Task: estimate the GGA-PBE result for half-Heusler ZrPdSn (ε_biax = -0.75% in the (111) plane).
Answer: softest optical mode frequency at q = 0 (negative if unstable) 169.1 cm⁻¹

Q: What does GGA-PBE give for ZnCdHfGeO6 (space group R3) (ε_biax = +2.25% in the (0001) plane)?
A: The lattice parameter a is 5.464 Å, the c is 13.54 Å, the ρ is 7.471 g/cm3, the mean distance to the closest neighbouring atom is 2.007 Å, the minimum first-shell coordination distance d_min of O is 1.942 Å and the first-shell O bond distance (max.) is 2.209 Å.

Q: What does SevenNet-0 (machine-learned potential) give for WMoN2 (space group Pmm2)?
A: The formation energy from the elements is -0.32 eV atom⁻¹.

Task: estimate the PBEsol+D3(BJ) result for rocksalt sodium bromide (space group Fm-3m) (remark: without LO-TO splitting).
Answer: top zone-centre optical mode 158 cm⁻¹
In experiments on NaBr (Fm-3m), the highest zone-centre phonon is 135 cm⁻¹ (film, far-infrared transmission).

Q: What does rev-vdW-DF2 give for ordered Sn0.75Ge0.25Se (space group Pm)?
A: The hole eff. mass (directional harmonic avg.) is 0.242 m_e.

Q: What does SevenNet-0 (machine-learned potential) give for RuCoNi2Si8 (space group R3m) (under +1.5% shear between [1-100] and [0001])?
A: The E(ε) − E(0) is 0.160 meV/atom and the shear component of the stress tensor is 0.258 GPa.

Task: estimate the PW91 result for TeO2 (space group P42/mnm) (remark: doubtful).
Answer: electronic DOS in a window of about ±0.2 eV centered on the Fermi energy 0.039 states/eV per atom

Q: What does r²SCAN give for rocksalt lutetium monosulfide (space group Fm-3m)?
A: The electronic DOS in a window of about ±0.2 eV centered on the Fermi energy is 0.399 states/eV per atom and the average Fermi velocity is 9.693 10⁵ m/s.

Q: What does GGA-PBE give for Nb2WCN2 (space group P3m1)?
A: The volume per atom is 10.8 Å3/atom.

Q: What does GGA-PBEsol give for NaAu2N (space group P4/mmm)?
A: The compression modulus is 68 GPa.

Task: estimate the GGA-PBE result for Pb3SeTe2 (space group P-3m1).
Answer: lattice parameter a 4.560 Å, c 11.17 Å, ρ 7.892 g/cm3 and mean distance to the closest neighbouring atom 3.202 Å

Q: What does GGA-PBE give for lutetium trifluoride (space group P-3m1) ((0001) in-plane biaxial strain of +2.4%, no out-of-plane cell relaxation)?
A: The softest optical mode frequency at q = 0 (negative if unstable) is 112.7 cm⁻¹, the average ε∞ is 2.336, the long-wavelength refractive index n∞ averaged over polarisation directions is 1.528 and the linear birefringence (e-ray index minus o-ray index) is -0.013.
In experiments on unstrained LuF3 (Pnma), the electronic permittivity is 2.529 (along a, 295 K, polarized infrared reflectance) and the refractive index is 1.525 (at 589 nm).

Q: What does MACE-MPA-0 (machine-learned potential) give for Pb3HfZrNbO9 (space group P3m1)?
A: The elastic modulus C44 is 19.30 GPa.

Q: What does PET-MAD-S 1.6+D3(BJ) (machine-learned potential) give for ordered W0.5Mo0.5SSe (space group P3m1) (ε_biax = -1.5% in the (0001) plane)?
A: The volume per atom is 18.7 Å3/atom.

Task: estimate the PET-OMAD-S (machine-learned potential) result for HfTlAlBi2 (space group P-4m2).
Answer: softest optical mode frequency at q = 0 (negative if unstable) 34.51 cm⁻¹

Q: What does DFT-LDA give for CuAu-I-type GaSb0.5As0.5 ((110) in-plane biaxial strain of +1.6%, no out-of-plane cell relaxation)?
A: The E(ε) − E(0) is 5.483 meV/atom and the average in-plane normal stress (+ tensile, − compressive) is 2.117 GPa.

Task: estimate the DFT-LDA result for Zr3C2 (space group P63/mmc) (at 4 GPa).
Answer: electronic DOS in a window of about ±0.2 eV centered on the Fermi energy 0.212 states/eV per atom

Task: estimate the GGA-PBEsol result for NiAs-type CuSn (space group P63/mmc).
Answer: volume per atom 18.3 Å3/atom
When it is measured, the volume is 19.33 Å³/atom (diffraction).

Task: estimate the Stillinger-Weber (force field) result for β-mercuric sulfide (space group F-43m).
Answer: compression modulus 69 GPa
When HgS (P3221) is measured, the bulk modulus is 19.4 GPa (powder, high-pressure X-ray diffraction to 20 GPa).

Task: estimate the GGA-PBE result for Sc5InN6 (space group C2/m) (ε_biax = +0.8% in the (001) plane).
Answer: lattice parameter a 16.81 Å, b 3.250 Å, c 5.556 Å, ρ 4.920 g/cm3, mean distance to the closest neighbouring atom 2.246 Å and minimum first-shell coordination distance d_min of N 2.212 Å

Q: What does GGA-PBEsol give for titania-II (space group Pbcn) (ε_biax = +2.4% in the (010) plane)?
A: The volume per atom is 10.4 Å3/atom.
Measurements on unstrained TiO2 (P42/mnm) find a volume of 10.41 Å³/atom (diffraction).

Task: estimate the PET-OMat-S (machine-learned potential) result for ordered Ta0.4Nb0.6N (space group C2/m) (remark: without LO-TO splitting).
Answer: top zone-centre optical mode 590 cm⁻¹

Q: What does PBE+SOC give for orthorhombic palladium monogermanide ([001] axis strained uniaxially by -2.25%) (remark: doubtful: the k-mesh, or the interpolation on it, may be too coarse)?
A: The electronic DOS in a window of about ±0.2 eV centered on the Fermi energy is 0.247 states/eV per atom.

Q: What does GGA-PBE give for Ca5Ni2Zn (space group I4/mcm)?
A: The total magnetic moment per atom is 0.00 μ_B/atom.

Q: What does PBE+D4 give for Cd5ZnP2BiAs (space group Amm2)?
A: The electronic DOS in a window of about ±0.2 eV centered on the Fermi energy is 0.094 states/eV per atom.

Q: What does PBE0@PBE give for a 2D slab of arsenic(III) selenide (uniaxial strain of +1.2% in the sheet plane, transverse to the shortest primitive vector)?
A: The theoretical band gap is 1.82 eV.

Q: What does GGA-PBE give for Sc3InN4 (space group Cmmm)?
A: The electron band mass is 0.31 m_e.

Q: What does optB88-vdW give for Sc6TeSe5 (space group P3m1)?
A: The volume per atom is 23.6 Å3/atom.

Q: What does SevenNet-l3i5 (machine-learned potential) give for Li2NiAlO4 (space group C2/m) (ε_biax = -0.75% in the (001) plane)?
A: The E(ε) − E(0) is 0.671 meV/atom and the average in-plane normal stress (+ tensile, − compressive) is -1.717 GPa.

Task: estimate the rVV10 result for vacancy-ordered double perovskite Cs2SnCl6 (space group Fm-3m) (remark: without LO-TO splitting).
Answer: top zone-centre optical mode 277 cm⁻¹
In experiments on Cs2SnCl6 (Fm-3m), the highest zone-centre phonon is 308 cm⁻¹ (vacancy-ordered double perovskite, powder, Raman spectroscopy).

Task: estimate the GGA-PBEsol result for ZnMnS2 (space group R3m) (remark: not the ground state).
Answer: total magnetic moment per atom 1.25 μ_B/atom

Task: estimate the HSE result for NaYbS2 (space group R-3m) (remark: 4f levels left out).
Answer: theoretical band gap 3.29 eV
Experiment gives it an optical gap of 2.7 eV (roughly, at an unstated temperature, by optical absorption).